DFT results

We ran r²SCAN on hexagonal AlW2C (P63/mmc, hexagonal) and found that its mean atomic volume is 13.2 Å³/atom.

When monoclinic SnMg2Si2O8 (C2/m, monoclinic) (on the lattice of Mg2SnGe2O8) is calculated with evGW0@r²SCAN, the computed E_gap is 5.77 eV.

We ran WC on Pb2SiS4 (P21/m) and found that its computed E_gap is 1.66 eV.

When cubic CaAs (F-43m, cubic) is calculated with r²SCAN, the mean atomic volume is 37.8 Å³/atom. Experiment gives CaAs (P-62m) a volume of 26.39 Å³/atom (diffraction).

When Ga6P2AsSb3 (P3m1) (+2% biaxial strain in the (0001) plane, other dimensions held) is calculated with MS-B86bl, the elastic strain energy is 9.938 meV/atom and the average in-plane normal stress (+ tensile, − compressive) is 2.922 GPa.

We ran EAM (force field) on MoNi3 (Pmmn) (-2.4% biaxial strain in the (010) plane) (remark: doubtful: it relaxed to a cell whose proportions differ from the given one's by over 8%) and found that its mean atomic volume is 11.6 Å³/atom. In the lab, unstrained MoNi3 (Pmmn) shows a volume of 11.90 Å³/atom (diffraction).

We ran GGA-PBEsol on tetragonal Ru8Ir (I4/mmm, tetragonal) and found that its mean atomic volume is 13.4 Å³/atom.

We ran r²SCAN on monoclinic AlBiAg2Se4 (C2/m, monoclinic) and found that its ⟨dNN⟩ (Al site, 6-fold coordination) is 2.648 Å.

When monoclinic In2Ni4Au3 (C2/m, monoclinic) (+2% biaxial strain in the (001) plane) is calculated with PET-OMAD-S (machine-learned potential), the elastic strain energy is 7.711 meV/atom and the average in-plane normal stress (+ tensile, − compressive) is 4.160 GPa.

When tetragonal La3O4At (P4/mmm, tetragonal) is calculated with GGA-PBEsol (remark: doubtful), the orientationally averaged effective hole mass (harmonic average) is 2.282 mₑ.

We ran GGA-PBEsol on orthorhombic Ag2SiSe3 (Cmc21, orthorhombic) and found that its mean atomic volume is 23.9 Å³/atom.

We ran r²SCAN+rVV10 on tetragonal CuFeAg2P2O8 (P-4, tetragonal) (-1.5% uniaxial strain along [001]) and found that its net magnetization is 0.36 μB/atom.

When monoclinic ordered Hf0.25Zr0.75N (C2/m, monoclinic) (-0.75% uniaxial strain along [100]) is calculated with GGA-PBEsol, the mean atomic volume is 11.7 Å³/atom.

We ran DD-r²SCANH on monoclinic C4H7BrINTe2 (Cc, monoclinic) (at 6 GPa) and found that its computed E_gap is 2.50 eV.

When MnGeI4 (C2/m) is calculated with rVV10 (remark: doubtful), the orientationally averaged effective hole mass (harmonic average) is 0.699 mₑ.

When mitrofanovite Pt3Te4 (R-3m, rhombohedral) is calculated with vdW-DF-cx, the electronic DOS in a window of about ±0.2 eV centered on the Fermi energy is 0.382 states/eV per atom.

We ran HSE on ramsdellite titanium dioxide (Pnma, orthorhombic) (+2% biaxial strain in the (100) plane, other dimensions held) and found that its mean nearest-neighbour (NN) spacing is 1.892 Å, its min. O–1NN distance is 1.884 Å and its longest O–neighbour distance in the first coordination sphere is 2.056 Å.

When orthorhombic Sn2SrSe3 (Immm, orthorhombic) is calculated with r²SCAN, the mean atomic volume is 28.8 Å³/atom.

When monoclinic ordered Sn0.2Ge0.8Te (Cm, monoclinic) (+2% uniaxial strain along [100]) is calculated with GGA-PBEsol, the longest Te–neighbour distance in the first coordination sphere is 3.249 Å and the average strain perpendicular to the loading direction is -0.398 %.

We ran HSE12 on tetragonal ScSbS (P4/nmm, tetragonal) (+4.5% uniaxial strain along [001], other dimensions held) and found that its computed E_gap is 0.00 eV.

When rhombohedral ReKBr6 (R-3, rhombohedral) is calculated with r²SCAN, the net magnetization is 0.25 μB/atom.

When delta-tungsten carbide (-1.2% uniaxial strain along [1-100]) is calculated with HSE, the mean atomic volume is 10.2 Å³/atom. As measured, unstrained WC (P-6m2) has a volume of 10.38 Å³/atom (300 K, diffraction).

When tetragonal C4H12Br2CuN20 (P4nc, tetragonal) is calculated with rVV10 (remark: without LO-TO splitting), the maximum zone-center phonon frequency (no LO-TO splitting) is 3459 cm^-1.

When tetragonal ScNdSb (I4/mmm, tetragonal) is calculated with r²SCAN, the electronic DOS in a window of about ±0.2 eV centered on the Fermi energy is 1.132 states/eV per atom, the spin polarization near EF is 81.81 % and the largest atomic spin magnetic moment is 3.221 μ_B.

We ran GGA-PBEsol on trigonal potassium hexafluorogermanate and found that its lowest ω_opt(Γ) (< 0 if imaginary) is 75.16 cm^-1, its average ε∞ is 2.103, its directionally averaged long-wavelength refractive index is 1.450 and its birefringence n∥ − n⊥ relative to the optic axis is -0.014. When it is measured, the refractive index is 1.381 (single crystal, at 589 nm, along c).

When ZrTi3Se12 (Cm) (+0.5% uniaxial strain along [100]) is calculated with r²SCAN+D3(BJ), the elastic strain energy is 0.122 meV/atom and the σ (uniaxial, tension positive) is 0.436 GPa.

When Ru2Co2Cu2AlGa (P4mm) is calculated with PET-OMat-S (machine-learned potential), the formation energy per atom is -0.01 eV atom⁻¹.

We ran CAM-B3LYP on monoclinic PdSBr (C2/m, monoclinic) and found that its computed minimum direct band gap is 5.053 eV.

When monoclinic In6Sn6P2N (C2/m, monoclinic) is calculated with PET-OMat-S (machine-learned potential), the shear modulus (VRH average) is 7.56 GPa, the Young's modulus E in the Hill approximation is 21.31 GPa, the Poisson's ratio (Voigt–Reuss–Hill average) is 0.408, the vL (polycrystal) is 2.760 km s⁻¹, the shear sound speed (polycrystalline) is 1.086 km s⁻¹ and the Debye temperature from elastic constants is 124.5 K.

We ran N12-SX on tetragonal VNa2CsSe4 (I-42m, tetragonal) and found that its computed E_gap is 2.06 eV.

We ran HSE06+D3(BJ) on 1T-PdSe2 (P-3m1) and found that its electronic DOS in a window of about ±0.2 eV centered on the Fermi energy is 0.306 states/eV per atom, its average Fermi velocity is 5.950 10⁵ m/s, its shear modulus (VRH average) is 38.87 GPa, its Young's modulus E in the Hill approximation is 101.4 GPa, its second-order elastic constant C11 is 180.8 GPa and its second-order elastic constant C12 is 69.52 GPa.

We ran r²SCAN on tetragonal IrBa2O4 (I4/mmm, tetragonal) (+1.6% biaxial strain in the (100) plane) and found that its electronic DOS in a window of about ±0.2 eV centered on the Fermi energy is 0.496 states/eV per atom, its elastic strain energy is 4.634 meV/atom and its average in-plane normal stress (+ tensile, − compressive) is 2.906 GPa.